Computed values

Task: estimate the HSE06+D3(BJ) result for SiSe (space group P-1, triclinic) (remark: doubtful).
Answer: calculated Eg 0.3 eV

Task: estimate the GGA-PBEsol result for ordered Zn0.5Cd0.5S (space group P-4m2, tetragonal).
Answer: calculated Eg 1.4 eV

Task: estimate the GGA-PBEsol result for Sr2Si2AsP3 (space group C2, monoclinic).
Answer: calculated Eg 0.9 eV

Task: estimate the HSE result for Pb3MoO6 (space group R-3, rhombohedral).
Answer: calculated Eg 2.1 eV

In the lab, RuGe (B20 cubic, P213) shows a band gap of 0.15 eV (ceramic, electrical resistivity).
Task: estimate the HSE result for RuGe (space group R-3m, rhombohedral).
Answer: calculated Eg 0.0 eV

Task: estimate the HSE result for MgSiPSb (space group I212121, orthorhombic) (using the MgSiPAs cell parameters).
Answer: calculated Eg 1.0 eV

Task: estimate the HSE result for BaCaMgTe3 (space group Cmcm) (+1.5% biaxial strain in the (100) plane).
Answer: calculated Eg 2.3 eV

Task: estimate the r2SCAN+rVV10 result for ZnRh3 (space group I4/mmm, tetragonal).
Answer: calculated Eg 0.0 eV

Task: estimate the HSE result for Zr6CB5 (space group P4/mmm, tetragonal).
Answer: calculated Eg 0.0 eV

Task: estimate the r2SCAN+rVV10 result for MgTi2O4 (space group Fd-3m, cubic) (uniaxial [001] strain of +1%).
Answer: calculated Eg 0.0 eV

Task: estimate the PBEsol+DMFT result for Ni2Ga2Al (space group P-3m1, trigonal) (ε_biax = +0.5% in the (0001) plane).
Answer: calculated Eg 0.0 eV

When W0.5Mo0.5Se2 (monolayer, P63/mmc) is measured, the optical gap is 1.63 eV (monolayer, 12 K, photoluminescence).
Task: estimate the DSH result for ordered W0.5Mo0.5Se2 (space group P-6m2, hexagonal).
Answer: calculated Eg 1.5 eV

In the lab, unstrained As2Se3 (monoclinic, P21/c) shows an optical gap of 2.0 eV (single crystal, 10 K, direct-transition fit to absorption edge).
Task: estimate the HSE12 result for monoclinic As2Se3 (space group P21/c) (+2.25% biaxial strain in the (010) plane, other dimensions held).
Answer: calculated Eg 2.4 eV

Experiment gives unstrained Al2S3 (wurtzite) a band gap of 4.1 eV (298 K).
Task: estimate the DD-RSH-CAM result for Al2S3 (space group C2/m, monoclinic) (-3% biaxial strain in (001), no Poisson relaxation).
Answer: calculated Eg 4.0 eV

Task: estimate the B1WC result for BeLi2SnS4 (space group I-4, tetragonal).
Answer: calculated Eg 3.6 eV

Q: What does rSCAN give for tetragonal perovskite CsSrCl3?
A: The calculated Eg is 5.8 eV.